B6C2F12 [R-3] / hybrid DFT (HSE06) / theoretical least direct gap: 8.32 eV
CaYAl2Ta4O12 [Pmmm, #47] / r2SCANh / volume: 11.4 Å³ per atom
RbCuMnSe2 [I-4m2, #119] / DFT (r2SCAN) / shear modulus: 19 GPa / Young's modulus: 47 GPa
BaAgBi [P63/mmc] / the RPA on formation and cohesion (on r2SCAN's orbitals) / formation energy by the RPA: -0.78 eV per atom / cohesive energy by the RPA: 3.13 eV per atom
Na3LaBi2Se6 [C2/m, #12] / r2SCAN+rVV10 / net magnetic moment: 0.00 μB per atom
SrZr3CS5 [Pnma] / DFT (r2SCAN) / formation energy: -1.68 eV per atom
YGaMoO6 [P-6c2, #188] / DFT (r2SCAN) / volume: 12.2 Å³ per atom
Cu3NbO4 [C2/c, #15] / DFT (r2SCAN) / density: 5.54 g/cm³ / energy above competing phases: 43 meV/atom / cohesive energy: 5.19 eV/atom
Ca2TaWO6 [P2_1/c, #14] / DFT (r2SCAN) / theoretical band gap: 0.49 eV
MnSc2In2Al3O12 [P-6m2, #187], compare: mixture / BEEF-vdW against the same mixture relaxed again / energy in BEEF-vdW above the mixture of its competing phases: 29 meV per atom
Na4HgS3 [Amm2] / HSEsol / theoretical band gap: 3.35 eV
CaCuF4 [I4/mcm, #140], double counting: following, bands: r2scan, kelvin: 600 / r2SCAN+DMFT at 600 K, paramagnetic / paramagnet's largest lasting local moment along one axis by DMFT: 0.94 μB / largest instantaneous local moment along one axis by DMFT: 0.98 μB
TiFePd6 [P6_3/mmc, #194] / DFT (r2SCAN) / density: 10.55 g/cm³ / energy above competing phases: 30 meV/atom / cohesive energy: 4.63 eV/atom / states at Fermi level: 0.21 per eV per atom
LiMoO2 [R-3m, #166] / r2SCAN+U / net magnetic moment: 0.00 μB per atom
CuCdO2 [Pmma] / r2SCAN+U / volume: 11.7 Å³ per atom
barium carbodiimide (BaCN2) [I4/mcm, #140] / DFT (r2SCAN) / shear modulus: 30 GPa / Young's modulus: 77 GPa
Y6CrGe [Pm, #6] / DFT (r2SCAN) / volume: 28.5 Å³ per atom
Ti2SiN4 [Cmmm, #65] / DFT (r2SCAN) / volume: 10.0 Å³ per atom
NbMnFeAl [F-43m], (210) surface / DFT (r2SCAN) / work function: 4.04 eV
sodium trifluorocuprate (NaCuF3) [P-1, #2] / DFT (r2SCAN) / largest atomic moment: 0.75 μB / magnetisation: 0.00 T / lead of parallel spins over the best other order: -24 meV per magnetic atom
Zr3FeCo8Al4(211) surface [Pm-3m, #221] / DFT (r2SCAN) / surface energy: 2.48 J/m²
Cr2InAs3 [Pmm2, #25] / r2SCAN+rVV10 / volume: 20.1 Å³ per atom
La3Ru7 [P-1, #2] / DFT (r2SCAN) (remark: the magnetic order is undecided) / largest atomic moment: 0.44 μB / magnetisation: 0.00 T / size of the spin polarisation at Fermi level: 0.00 % / lead of parallel spins over the best other order: -2 meV per magnetic atom
NiCr2S4(100) surface [C2/m, #12] / DFT (r2SCAN) / surface energy: 0.84 J/m²
NiTi7N8(103) surface [P2_1/m, #11] / DFT (r2SCAN) / work function: 3.39 eV
Be4CN4 [P-43m, #215] / hybrid DFT (HSE06) / theoretical band gap: 3.90 eV
YMn2O4 [R3m, #160] / DFT (r2SCAN) / largest atomic moment: 3.92 μB / magnetisation: 0.00 T / lead of parallel spins over the best other order: -46.6 meV per magnetic atom
NdY2ZrCr6Mn2Al6C6 [Cm, #8] / DFT (r2SCAN) (remark: 4f moments left out) / largest atomic moment: 2.56 μB / magnetisation: 0.08 T / size of the spin polarisation at Fermi level: 4 % / lead of parallel spins over the best other order: -41 meV per magnetic atom
FePdPt [P4mm, #99] / DFT (r2SCAN) / formation energy: -0.24 eV per atom
VCrMn4Co6B6 [Amm2, #38] / r2SCAN+DMFT at 600 K with a fixed double counting, paramagnetic / paramagnet's gap by DMFT: 0.0 eV / instantaneous local moment by DMFT: 2.56 μB
CaCu2O2 [I4_1/amd, #141] / DFT (r2SCAN) / formation energy: -1.54 eV per atom
rock-salt nickelous oxide, double counting: following, kelvin: 600 / PBEsol+DMFT at 600 K, paramagnetic / gap of the paramagnet by DMFT: 4.3 eV / paramagnet's largest lasting local moment along one axis by DMFT: 1.90 μB / largest instantaneous local moment along one axis by DMFT: 1.91 μB [measured: NiO (rocksalt (cubic), Fm-3m): band gap = 4.0 eV]